Calculated properties

| Formula | Space group | System | Functional | Remark | Result | experiment |
|---|---|---|---|---|---|---|
| tetragonal CaZnBi | I4/mmm | - | HSE06 | - | average volume per atom 26 Å³ per atom | - |
| cubic Ag3NbS4 | P-43m | - | LDA | - | theoretical minimum vertical band gap 1.949 eV | - |
| rhombohedral CsLi2BiBr6 | R-3 | +1% equibiaxial strain in (10-10), other strain components zero | HSE06 | - | theoretical energy band gap 4.2 eV | - |
| orthorhombic GaAlNSb | Pmc2_1 | - | HSE06 | - | near-Fermi-level density of states (DOS, window half-width ≈ 0.2 eV) 0.137 states/eV per atom; arithmetic mean of the Voigt and Reuss shear moduli 46.07 GPa; isotropic Young's modulus in the Voigt–Reuss–Hill (VRH) scheme 118.6 GPa; polycrystalline Poisson's ratio ν (Hill average) 0.287; isotropic aggregate V_P 5.402 km s⁻¹; speed of sound (shear waves, polycrystal) 2.952 km s⁻¹ | - |
| rock-salt SnSe | Fm-3m | uniaxial strain ∥ [111]: -1.5% | PBEsol | - | lowest ω_opt(Γ) (< 0 if imaginary) 36.44 cm⁻¹ | - |
| MnGa2Se4 | I-42m | - | HSE06 | - | largest local magnetic moment (spin contribution) 4.531 Bohr magnetons | MnGa2Se4 (I-4): ordered moment 4.8 μB (for Mn, neutron powder diffraction at 4.2 and 3 K) |
| Ti4Ga3 | P6/mmm | - | r2SCAN | - | mass per unit volume 6.104 g/cm³; average nearest-neighbor distance ⟨d_NN⟩ 2.548 Å; unit-cell edge length a 5.092 Å; lattice constant c 4.854 Å; ⟨d⟩ from the Ga site to its 12 NNs 2.747 Å | - |
| orthorhombic YBi3O4Se2 | Amm2 | +0.5% isotropic strain within the (001) plane | r2SCAN | - | maximum first-shell bond length around selenium 3.891 Å; ε_⊥ (normal to the (001) plane) -0.373 % | - |
| cubic Sr6SnO8 | Fm-3m | - | r2SCAN | - | electron band mass 0.40 m0 | - |
| rhombohedral Cs2Rb2BeP2 | R-3m | - | HSE06 | - | E_f -0.4 eV/atom | - |
| rhombohedral ordered In0.6Al0.4As0.2Sb0.8 | R3m | +2% isotropic strain within the (10-10) plane | vdW-DF2 | - | average volume per atom 36 Å³ per atom | - |
| trigonal ordered ZrS0.75Se0.25Te | P3m1 | keeping the Sn4S3SeTe4 lattice | HSEsol+SOC | doubtful: the gap is so narrow that the bands may be crossed or inverted | theoretical minimum vertical band gap 0.509 eV | - |
| LuAlO3 | P21/m | - | optB88-vdW | - | E_f -3.7 eV/atom | - |
| tetragonal BaAuAgGe2 | I-4m2 | - | PET-OMat-S (machine-learned potential) | - | arithmetic mean of the Voigt and Reuss shear moduli 27.87 GPa; isotropic Young's modulus in the Voigt–Reuss–Hill (VRH) scheme 72.26 GPa; elastic constant C11 96.68 GPa; elastic constant C12 28.09 GPa; elastic constant C13 49.33 GPa; elastic constant C33 86.06 GPa | - |
| tetragonal ordered Mg0.4Cd0.2Zn0.4Se | I-4m2 | - | OFR2 | - | reciprocal of the direction-averaged inverse hole effective mass 0.414 m0 | - |
| tetragonal ordered ZrTa0.5Nb0.5Ge | P-4m2 | - | HSE06 | - | near-Fermi-level density of states (DOS, window half-width ≈ 0.2 eV) 0.292 states/eV per atom; arithmetic mean of the Voigt and Reuss shear moduli 77.94 GPa; isotropic Young's modulus in the Voigt–Reuss–Hill (VRH) scheme 201.7 GPa; elastic constant C11 222.3 GPa; elastic constant C12 186.1 GPa; elastic constant C13 78.64 GPa | - |